Calculated properties

trigonal Ba3 Fe1 O9 Sn2 (P-3m1), at 10 GPa by r²SCAN => average volume per atom 12.8 Å³ per atom
trigonal Hf1 S8 Sn2 V1 (P3m1) by rev-vdW-DF2 => average volume per atom 21.4 Å³ per atom
tetragonal Ba2 Ir1 O4 (I4/mmm), +1% biaxial strain in the (001) plane by HISS+SOC => average volume per atom 15.3 Å³ per atom
Cs2TiWN4 (I-4) by HSE06 => average volume per atom 20.2 Å³ per atom
hexagonal Pd2 Sc3 Sn4 (P-6) by HISS+SOC => average volume per atom 21.0 Å³ per atom
chrysene (C18H12), at 1.5 GPa by r²SCAN+D3(BJ) => average volume per atom 8.4 Å³ per atom [observed: C18H12 (C2/c) at ambient pressure: volume 9.49 Å³/atom (125 K, diffraction)]
Mg2Y2Rh4SnSi3 (P1) by PBEsol => average volume per atom 17.2 Å³ per atom
tetragonal Ba2 In7 Sn1 (P-4m2), -0.5% uniaxial strain along [110] by PET-MAD-S 1.6 (machine-learned potential) => average volume per atom 30.4 Å³ per atom
cubic Pt1 Sn1 Sr1 (P2_13) by PET-OMat-S (machine-learned potential) => average volume per atom 29.2 Å³ per atom [observed: Pt1 Sn1 Sr1 (Pnma): volume 23.97 Å³/atom (diffraction)]
orthorhombic Au2 Fe1 In1 (Pmmm), -1.5% uniaxial strain along [100] by HSE06 (remark: doubtful) => average volume per atom 17.5 Å³ per atom
tetragonal Au1 Cl6 Cs2 Cu1 (I4/mmm) by r²SCAN => average volume per atom 28.2 Å³ per atom
monoclinic Bi6 Se5 (C2/m) by r²SCAN => average volume per atom 29.8 Å³ per atom
tetragonal As1 Ga5 Sb4 (I-4) by r²SCAN => average volume per atom 27.5 Å³ per atom
Fe5Pt4Pd (Pmmm), at 12 GPa by SevenNet-0 (machine-learned potential) => average volume per atom 13.0 Å³ per atom
rhombohedral Hf1 In1 Te2 (R-3m) by mBEEF => average volume per atom 33.1 Å³ per atom
tetragonal S3 Sn1 (P4/nmm) by PET-OMat-S (machine-learned potential) (remark: doubtful: it relaxed to a cell whose proportions differ from the given one's by over 8%) => average volume per atom 24.7 Å³ per atom
Ta3NbO10 (Cm), at 4 GPa by PET-OMat-S (machine-learned potential) => average volume per atom 14.0 Å³ per atom
trigonal Mn1 O8 Re2 (P-3m1) by rVV10 (remark: not the ground state) => average volume per atom 16.2 Å³ per atom
rhombohedral Cu1 Ga4 Mn1 Se8 (R3m), +3% biaxial strain in the (0001) plane by PBEsol => average volume per atom 21.8 Å³ per atom
tetragonal Cd1 P2 Sn1 (P-4m2) by BLYP => average volume per atom 28.1 Å³ per atom
Ta3ReS6Se2 (Imm2), -3% biaxial strain in the (010) plane by rVV10 => average volume per atom 19.4 Å³ per atom
monoclinic Hg9 Mg2 Pb1 S6 Te6 (Cm) by PET-OMAD-S (machine-learned potential) => average volume per atom 30.1 Å³ per atom
trigonal Al7 As8 In1 (P-3m1) by PBEsol => average volume per atom 18.7 Å³ per atom
Nb5Mo (Cmmm), at 16 GPa by PBEsol => average volume per atom 15.9 Å³ per atom